Calculated properties

At the r²SCAN level, Pt substituting for Rh in Ca2RhNiGe2 (P-4m2) (1 in 4) shows an a of 4.199 Å, a c-axis length of 6.745 Å, a doped-site bond distance d_avg, averaged over the 4 nearest neighbours of 2.515 Å and a change in average atomic volume of 0.659 %.
According to r2SCAN+D4, the monoclinic SrBiO2Cl (0 1 0) surface (P21/m, monoclinic) (film thickness 8.4 Å) has a calculated band gap of 3.68 eV. Experimentally, bulk SrBiO2Cl (Cmcm) has a band gap of 3.5 eV (powder).
According to vdW-DF-cx, Pd substituting for Ag (next to 9 Ag and 3 Au) in AuAg5 (P-62m) (1 in 30) has an average DOS within approximately ±0.4 eV of the Fermi level of 0.265 states/eV per atom.
According to WC, O_i^{0} in monoclinic Ti3Mo4RuN8 (Cm, monoclinic) (supercell of 32 atoms) has an average DOS within approximately ±0.4 eV of the Fermi level of 0.348 states/eV per atom.
At the GGA-PBEsol level, orthorhombic Co3Ni2Ag3 (Cmmm, orthorhombic) shows a θ_D from elastic constants of 365.3 K.
At the HISS level, rhombohedral HfZrVSe6 (R3, rhombohedral) shows a calculated band gap of 0.00 eV.
According to r²SCAN, the tetragonal Ga5As4Sb (1 0 0) surface (I-4m2, tetragonal) (film thickness 8.1 Å) has a specific surface energy of 0.65 J/m2.
At the WC level, cubic ZnInSn (F-43m, cubic) shows a calculated band gap of 0.00 eV.
At the r²SCAN level, the monoclinic SrAgCrTe3 (0 1 0) surface (P21/m, monoclinic) (film thickness 4.2 Å) shows a work function φ of 4.78 eV.
According to SCAN, triclinic CsPbSe3 (P-1, triclinic) has a calculated band gap of 0.86 eV.
According to WC, face-centered cubic platinum has an average DOS within approximately ±0.4 eV of the Fermi level of 1.542 states/eV per atom.
According to HISS, the (1 1 0) surface plane of orthorhombic Sr2SnO4 (distrontium stannate) (Cmce, orthorhombic) (film thickness 10.4 Å) has a calculated band gap of 4.58 eV. Experimentally, bulk Sr2SnO4 (Cmce) has an optical gap of 4.6 eV (roughly, at an unstated temperature, by optical absorption).
According to GGA-PBEsol, a neutral Pt vacancy (site 3 of 4) in YSc2Pt9 (P4/mmm) (24-atom cell) has an average DOS within approximately ±0.4 eV of the Fermi level of 0.646 states/eV per atom.
According to PET-OMAD-S (machine-learned potential), Zr substituting for Ta (site 1 of 2) in TaNbAsP (Pc) (1 in 8) has an energy of substitution of -0.82 eV.
According to r²SCAN, the (100) surface of Y4ScSb5 (I4/m) (4.8 Å film) has an ionization energy of 4.39 eV.
At the GGA-PBEsol level, the (100) surface of CaZnAs (C2/m) (9.8 Å film) shows a calculated band gap of 0.00 eV.
At the HISS level, the (100) surface of SrPt2ZnGe (I-4m2) (4.3 Å film) (remark: doubtful: it includes the strain energy of another functional's geometry) shows a specific surface energy of 1.02 J/m2.
According to HSE03, cubic ZrRh2Cu (Fm-3m, cubic) has an average DOS within approximately ±0.4 eV of the Fermi level of 0.487 states/eV per atom.
At the DFT-LDA level, the hexagonal Zr4RuAlC2 (11-20) surface (P-6m2, hexagonal) (film thickness 4.9 Å) shows a work function φ of 3.27 eV.
At the GGA-PBEsol level, the trigonal RbNiInCl6 (11-20) surface (P312, trigonal) (film thickness 12.7 Å) shows a specific surface energy of 0.21 J/m2.
At the vdW-DF-C09 level, Br substituting for S in CrAg3S4 (I-42m) (1 in 16) shows an average DOS within approximately ±0.4 eV of the Fermi level of 0.305 states/eV per atom, a spin polarisation in the vicinity of the Fermi level of 78.23 %, a net spin magnetic moment per cell of 5 Bohr magnetons and a maximum spin magnetic moment on a single atom of 1.753 Bohr magnetons.
At the HSE level, Zn2Ge2SbAs3 (C2) shows a V/N of 24.0 A^3/atom.
At the HSE level, Se_S (site 1 of 3) in hexagonal La3CrAlS7 (P63, hexagonal) (1-in-14 replacement) shows a calculated HOMO-LUMO energy gap ΔE_HL of 1.775 eV, a net spin magnetic moment per cell of 8 Bohr magnetons and a maximum spin magnetic moment on a single atom of 3.606 Bohr magnetons.
At the HSE level, monoclinic Ca3PbAg4Bi4 (Cm, monoclinic) (remark: doubtful: it includes the strain energy of another functional's geometry) shows an excess enthalpy over a mechanical mixture of P63mc CaAgBi and P63mc PbAgBi of 9.891 meV/atom.
At the SG4 level, the tetragonal Nb5Se4 (1 0 1) surface (I4/m, tetragonal) (film thickness 12.9 Å) (remark: doubtful: it includes the strain energy of another functional's geometry) shows a specific surface energy of 1.54 J/m2.
According to PET-OMat-S (machine-learned potential), Ga substituting for Al in Ni5Al (Cmmm) (1 in 6) has an energy of substitution of 0.61 eV.
At the GGA-PBEsol level, V_Te^{0} in tetragonal SrAl2Te4 (I422, tetragonal) (relative to the pure elements, supercell of 28 atoms) shows an energy of formation of 2.34 eV.
At the TASK level, W substituting for Cr (site 3 of 3) in Ba5Cr5O14 (P-3m1) (1 in 5) (remark: not the ground state) shows a net spin magnetic moment per cell of 10 Bohr magnetons and a maximum spin magnetic moment on a single atom of 3.050 Bohr magnetons.
At the HISS level, Ti substituting for V (site 1 of 3) in V3RuRh4 (Amm2) (1 in 12) shows a spin polarisation in the vicinity of the Fermi level of 16.26 % and a maximum spin magnetic moment on a single atom of 2.355 Bohr magnetons.
At the HISS+SOC level, the (010) surface of La5P4As (Immm) (12.0 Å film) (remark: doubtful: this k-mesh is coarse for a metal) shows an ionization energy of 4.00 eV.
At the PET-OMat-S (machine-learned potential) level, orthorhombic Ag2CuAl4 (Imm2, orthorhombic) (remark: without LO-TO splitting) shows a highest-frequency Γ mode without LO–TO splitting of 306 cm⁻¹.
According to r2SCAN+SOC, In substituting for Zn in Nb3Ir4Zn (P4/mmm) (1 in 4) has an average DOS within approximately ±0.4 eV of the Fermi level of 0.765 states/eV per atom.